Formula; Space group; Case; Theory; Mean atomic volume [Å³ per atom]; lab value
RuCS; Pmn2₁; under biaxial strain of -1.2% in the (100) plane; PET-MAD-S 1.6 (machine-learned potential); 11.6; -
CuZnH₃; Pm3̄m; pressurized to 3 GPa; DFT-PBEsol; 8.0; -
Ir₂NiSi₆; I4/mmm; -; DFT-PBEsol; 14.5; -
LaEuP₂O₈; I4̄m2; under biaxial strain of -1% in the (110) plane; PET-OMat-S (machine-learned potential); 13.6; -
HfSn₃O₈; I4̄2m; pressurized to 5 GPa; DFT-r2SCAN; 11.1; -
KSnP; P63mc; -; MS2; 29.3; -
Y₂CdS₄ thiospinel; -; -; PET-OMAD-S (machine-learned potential); 24.6; -
orthorhombic nickel monosilicide; Pnma; -; AM05; 11.7; volume 12.09 Å³/atom (diffraction)
CuCoNi2; F-43m; -; DFT-PBEsol; 10.7; -
ordered ZnS₀.₆Se₀.₄; Cm; -; DFT-PBEsol; 20.5; -
ZrTaTi₂Si₄; Cmmm; -; DFT-PBEsol; 15.4; -
Ge₂InSbTe₅; P3̄m1; -; DFT (LDA); 28.4; -
TaWSi₄; Cmmm; -; PET-MAD-S 1.6 (machine-learned potential); 13.8; -
Ta₂O₅ (tantalum pentoxide); Pmm2; -; optB88-vdW; 12.6; Ta2O5 (Pmmm): volume 12.73 Å³/atom (diffraction)
In₃P₂As; Cm; under biaxial strain of -2% in the (001) plane; PET-OMat-S+D3(BJ) (machine-learned potential); 25.9; -
SnGeSi₂O₈; C2; under biaxial strain of -2% in the (010) plane; DFT-r2SCAN; 14.6; -